Calculations on a DyCu4Zn2(312) slab in I4/mmm with r²SCAN yield an electron work function of 3.75 eV. Calculations on VWO5 in P4/n with Boltzmann equation in r2SCAN+U+rVV10 yield a share of the lattice thermal conductivity that is tunnelling between modes in r2SCAN+U with dispersion forces at 300 K of 5.93 % and a mean relative phonon linewidth at 300 K (dispersion-corrected r2SCAN+U) of 1.9 %. Calculations on a V2NiGa(010) slab in Immm with r²SCAN yield an electron work function of 4.19 eV. Calculations on a Ge3Te4(0001) slab in R-3m with r²SCAN yield a specific surface energy of 0.06 J m-2. Calculations on Au5ZnGa in Cmcm with r²SCAN yield a √⟨v_F²⟩ of 10.19 10⁵ m/s, an unscreened plasma frequency along a of 7.05 eV, a plasma frequency along the b axis of 6.17 eV and a plasma frequency for light polarized along c of 6.14 eV. Calculations on CuCd2AlTe4 in I-42m (temperature: 300, grain: 50, mass of: Cd, mass: 200.6) with Boltzmann equation in r2SCAN+rVV10, with Cd's mass set to 200.6 yield an off-diagonal share of the phonon thermal conductivity at 300 K from r2SCAN Boltzmann transport with one atomic species assigned a different mass of 1.92 %, a four-phonon scattering fraction for heat-carrying modes at 300 K from the Boltzmann transport equation with r2SCAN and an altered atomic mass for one element of 18.4 %, a phonon mean free path at 50% cumulative lattice thermal conductivity at 300 K (BTE, r2SCAN, one element's mass changed) of 122.0 nm, an a-axis lattice thermal conductivity κ_lat at 300 K with mass substitution on one element (r2SCAN, phonon BTE) of 3.99 W/m·K, a r2SCAN lattice thermal conductivity κ_lat in the b direction at 300 K from the Boltzmann transport equation with one element's mass altered of 3.99 W/m·K and a r²SCAN Boltzmann transport lattice thermal conductivity κ_lat along c at 300 K with an artificial mass for one element of 2.97 W/m·K. Experimentally, CdSO4 (Pmn21) has a formation enthalpy of -1.5999 eV/atom (298 K). Calculations on alpha-CdSO4 with rev-vdW-DF2 yield a formation energy of -1.43 eV atom⁻¹. With r²SCAN, we obtain for ScHf4C5 in R-3m a calculated band gap E_g of 0.00 eV. In experiments on Mn3NiN (Pm-3m), the volume is 11.74 Å³/atom (diffraction). Calculations on antiperovskite Mn3NiN in Pm-3m with r²SCAN yield a V/N of 11.7 Å³/atom. With r2SCAN+rVV10, we obtain for Bi2ScS4Cl in C2/m a crystallographic density D_x of 5.68 g/cm3, a formation energy with respect to competing phases of 10 meV per atom and a cohesive energy of the solid of 4.02 eV atom⁻¹. Calculations on Suzuki phase Li6MgBr8 with Boltzmann equation in r2SCAN yield an average phonon broadening relative to mode frequency at 300 K from the BTE with the r2SCAN functional of 24.69 %. With r²SCAN, we obtain for LaRu2C2 in I4/mmm a crystallographic density D_x of 8.26 g/cm3, a formation energy with respect to competing phases of 162 meV per atom, a cohesive energy of the solid of 6.42 eV atom⁻¹ and a total density of states (TDOS) at E_F of 0.42 per eV per atom.